DFT results

beta-lead(II) oxide (Pbcm) by LDA (VWN) -> calculated band gap 2.1 eV [experiment: band gap 2.5 eV (orthorhombic beta)]
SrPb2N2 (P-3m1) by DFT-HSE06 -> calculated band gap 1.1 eV
KCaTa2O6 (Cmmm) by DFT-r2SCAN -> calculated band gap 0.0 eV
Zr2CoZn (P4/mmm) by PBEsol+DMFT (remark: not the ground state) -> calculated band gap 0.0 eV
HfCoNiSi2 (Cccm) by DFT (LDA) -> calculated band gap 0.0 eV
Mn5Ni6Al (Immm) by HSE03 -> calculated band gap 0.0 eV
C30H20 (P-1), at 2 GPa by r²SCAN+D4 (remark: doubtful: the cell isn't fully relaxed) -> calculated band gap 1.5 eV
ordered Cd0.75Hg0.25Te (Fmm2), ε_[110] = +1.5%, uniaxial by GW (G0W0@r²SCAN) -> calculated band gap 1.1 eV [experiment: Cd0.75Hg0.25Te (alloy, F-43m): optical gap 1.15 eV (film, electrodeposited as x = 0.72, annealed at 300 C with Hg loss, optical absorption)]
ScPt2Ni (I4/mmm) by HISS -> calculated band gap 0.0 eV
Cd4Zn4Se7Te (P3m1) by r²SCAN0 -> calculated band gap 1.7 eV
Sc2VPO8 (Amm2) by DFT-HSE06 -> calculated band gap 4.7 eV [experiment: ScV0.5P0.5O4 (alloy, I41/amd): band gap 3.46 eV (295 K, diffuse reflectance)]
MgLa2CrO6 (R-3), (0001) in-plane biaxial strain of +1.6% by WC -> calculated band gap 0.0 eV